{"compound": "GdLaO3", "space_group": "P3m1", "method": "MACE-MPA-0 (machine-learned potential)", "E_f [eV per atom]": -3.58}
{"compound": "trigonal InAl2Ga3N6", "space_group": "P31m", "method": "r2SCANh", "calculated minimum direct energy gap [eV]": 3.300}
{"compound": "cubic GaAl3N4", "space_group": "Pm-3m", "method": "GW (G0W0@PBE)", "calculated minimum direct energy gap [eV]": 3.468, "measured": "Al0.75Ga0.25N (alloy, wurtzite, P63mc): band gap = 5.25 eV (film, 300 K, deep-UV photoluminescence)"}
{"compound": "trigonal Au6K4S5", "space_group": "P31m", "method": "PW91", "electron effective mass [m_0]": 0.69}
{"compound": "tetragonal Ni3Co4Mn", "space_group": "P-4m2", "system": "uniaxial strain ε = +2% along [001]", "method": "DFT-LDA", "near-Fermi-level density of states (DOS, window half-width ≈ 0.2 eV) [states/eV per atom]": 1.156, "spin polarization around the Fermi energy [%]": -25.51, "largest local spin magnetic moment μ_spin [μ_B]": 2.816}
{"compound": "hexagonal MoTaNb2P4", "space_group": "P-6m2", "system": "at the lattice parameters of W2TaMoP4", "method": "revPBE", "near-Fermi-level density of states (DOS, window half-width ≈ 0.4 eV) [states/eV per atom]": 0.324}
{"compound": "alpha-germanium monotelluride", "space_group": "R3m", "method": "r2SCAN+rVV10", "ΔE relative to the B1 phase [meV/atom]": -27.70}
{"compound": "rhombohedral BiKO2", "space_group": "R-3m", "system": "at p = 5 GPa", "method": "BLYP", "electron effective mass [m_0]": 0.36}